Computed values

According to HSE, RbMgI<sub>2</sub>Br in P4/mbm, #127 has a theoretical VBM–CBM gap of 2.63 eV. At the LDA against the same mixture level, RbLiMgI<sub>4</sub> in I-4, #82 (compare: mixture) shows a LDA energy relative to the mixture of competing phases of 24 meV atom⁻¹. According to GGA-PBE, Lu<sub>5</sub>Ni<sub>13</sub> in R-3m, #166 has a D<sub>calc</sub> of 10.57 g/cc, a decomposition energy ΔE<sub>d</sub> (compound minus competing phases) of 3 meV atom⁻¹, a cohesion energy of 5.04 eV per atom and a N(E<sub>F</sub>) of 1.06 per eV per atom. At the r²SCAN+U level, iron antimonate in I4<sub>1</sub>md, #109 shows a theoretical smallest direct gap of 2.00 eV. At the HSE level, NaSrAs in P-62m shows a theoretical VBM–CBM gap of 1.60 eV. At the r²SCAN+rVV10 level, Ti2Pt2BeSi in P4mm (no spin) shows a volume of 14.7 Å³/atom. According to r²SCAN+rVV10, CsAsSO<sub>6</sub> in P2<sub>1</sub>/m, #11 has a bulk modulus of 38 GPa. At the r²SCAN level, MnCoPt in P4/nmm, #129 shows an E<sub>f</sub> of -0.28 eV per atom. At the GGA-PBE level, AgHgF<sub>8</sub> in P-1, #2 shows a volume of 17.7 Å³/atom. At the r²SCANh level, rock salt nickel oxide shows a theoretical smallest direct gap of 4.38 eV and a D<sub>calc</sub> of 6.88 g/cc. As measured, NiO (Fm-3m) has a density of 6.67 g/cm³ (slightly nickel-deficient). As measured, NiO (R-3m) has a band gap of 4.0 eV (powder, O K-edge x-ray emission and absorption). At the r²SCAN+rVV10 level, KAg2NbSe4 in I-42m shows a theoretical VBM–CBM gap of 0.22 eV. At the r²SCAN+U level, BaFeO<sub>3</sub> in C2/m, #12 shows an E<sub>f</sub> of -2.12 eV per atom.